Computed values

## Sc4Au6LiCu (I4mm)
HSEsol results
computed VBM–CBM gap: 0.0 eV

## CoSiSO2 (Pmc21), at 4 GPa
r2SCAN+rVV10 results
remark: without LO-TO splitting
highest-frequency Γ mode without LO–TO splitting: 966 cm^-1

## tetragonal Ge1 Hg2 P4 Sn1 (I-4)
MACE-MPA-0 (machine-learned potential) results
bulk modulus: 66 GPa

## cubic Cu4 Pd1 Sb1 (F-43m), at 12 GPa
r2SCAN+rVV10 results
mean atomic volume: 13 Å³/atom

## ScHfZr2 (P4/mmm)
HSE06 results
computed VBM–CBM gap: 0.0 eV

## orthorhombic ordered Cd0.5Mg0.5Se (Pmc21)
SG4 results
mean atomic volume: 27 Å³/atom

## CaAuSb (P63mc), -1.2% uniaxial strain along [1-100]
HSE06 results
mean atomic volume: 25 Å³/atom
experimental value: unstrained CaAuSb (P63/mmc): volume 23.85 Å³/atom (diffraction)

## Cs2ZrBr5I (I4mm), -1.6% biaxial strain in the (100) plane
HLE17 results
computed lowest direct bandgap: 2.409 eV